Simulation summary

Task: estimate the PBE result for the (11-20) surface plane of PbSnTe2 [R-3m] (4.5 Å thick).
Answer: conduction band minimum below the vacuum level 3.63 eV

Q: What does PBEsol give for a sheet of Sb4P3I3 (remark: doubtful)?
A: The conduction band minimum below the vacuum level is 4.46 eV.

Task: estimate the HSE06@PBE result for a neutral tungsten-on-sulfur antisite defect in a sheet of tungsten disulphide (36-atom host supercell) (remark: doubtful).
Answer: conduction band minimum below the vacuum level 4.11 eV

Task: estimate the vdW-DF-cx result for a sheet of 2H-MoTe2 [P63/mmc] (2 layers).
Answer: conduction band minimum below the vacuum level 3.93 eV
Experiment gives MoTe2 (P63/mmc) an electron affinity of 4.14 eV (film, 5.6 nm, UPS valence edge combined with the Tauc gap).

Task: estimate the LDA result for the (1 0 0) surface plane of ordered Si0.5Sn0.5 [Imm2] (d_slab = 4.2 Å, hydrogen termination).
Answer: conduction band minimum below the vacuum level 3.14 eV

Task: estimate the r2SCAN result for the (11-20) surface plane of ordered Sc0.75Al0.25N [R-3m] (6.2 Å thick).
Answer: conduction band minimum below the vacuum level 2.30 eV

Task: estimate the PBE result for the (1 0 0) surface plane of RbO [Immm] (6.2 Å thick).
Answer: conduction band minimum below the vacuum level 1.31 eV

Task: estimate the PBEsol result for the (1 0 0) surface plane of NaAlSi [P4/nmm] (8.2 Å thick).
Answer: conduction band minimum below the vacuum level 3.28 eV